First-principles data

According to r2SCAN meta-GGA, Sr3GaAlSi2 [Imm2] has a cell volume per atom of 27 Å³/atom.

According to r2SCAN meta-GGA, EuZnGe [P63/mmc] has a cell volume per atom of 23 Å³/atom.

According to r2SCAN meta-GGA, Ba3PdIn [C2/m] has a cell volume per atom of 41 Å³/atom.

At the r²SCAN+rVV10 level, Tl5YTe4 [C2/m] shows a cell volume per atom of 34 Å³/atom.

At the r2SCAN meta-GGA level, FeCo14Ni [Amm2] shows a cell volume per atom of 11 Å³/atom.

According to r²SCAN+rVV10, ZrSnPo [P4/nmm] has a cell volume per atom of 26 Å³/atom.

At the r²SCAN+rVV10 level, Na2LaScTe4 [P2/m] shows a cell volume per atom of 31 Å³/atom.

According to r2SCAN meta-GGA, Na4SmDy3S8 [R-3m] has a cell volume per atom of 23 Å³/atom.

According to r²SCAN+U, Li5Co3O8 [P1] has a cell volume per atom of 8 Å³/atom.

According to r2SCAN meta-GGA, Hf2Au [I4/mmm] has a cell volume per atom of 20 Å³/atom. Experiment gives Hf2Au (I4/mmm) a volume of 20.19 Å³/atom (diffraction).

At the r2SCAN meta-GGA level, Sr6AgIn3 [P21/m] shows a cell volume per atom of 35 Å³/atom.

At the r2SCAN meta-GGA level, La3PrZr4O14 [R-3m] shows a cell volume per atom of 14 Å³/atom.

According to r2SCAN meta-GGA, Pt6SnTe2 [I4mm] has a cell volume per atom of 19 Å³/atom.

According to r2SCAN meta-GGA, La2Pd4PtSn3 [P-4m2] has a cell volume per atom of 22 Å³/atom.

At the r2SCAN meta-GGA level, Y6ZnAl [I4/mmm] shows a cell volume per atom of 29 Å³/atom.

At the r²SCAN+U level, CsMg4Mn6O15 [Im-3m] shows a cell volume per atom of 11 Å³/atom.